Calculated properties

Crystal; Symmetry; Functional; Volume [Å³/atom]; lab value
K4CeY3S8; R-3m; r2SCAN+rVV10; 26.1; -
elpasolite K2LiInF6; -; r2SCAN meta-GGA; 13.8; -
ferric selenide; C2/m; r2SCAN meta-GGA; 19.7; -
Pd2Pt2Sn; C2/m; r2SCAN meta-GGA; 15.9; -
US2I2; C2/m; r2SCAN+rVV10; 34.9; -
Tl2Cd3Br8; C2/m; r2SCAN+rVV10; 33.3; -
C8H7Cl4N2O2; P21/m; r2SCAN+rVV10; 11.5; volume = 11.99 Å³/atom (100 K, diffraction)
CrNi2Pt; I-4m2; r2SCAN meta-GGA; 12.3; -
Ca2InF7; P21/c; r2SCAN meta-GGA; 12.4; -
Y3Au2Ge4; C2/m; r2SCAN meta-GGA; 21.3; -
BaPt2As2; P21/m; r2SCAN meta-GGA; 21.2; -
RbRuCl6; Cccm; r2SCAN+rVV10; 28.2; -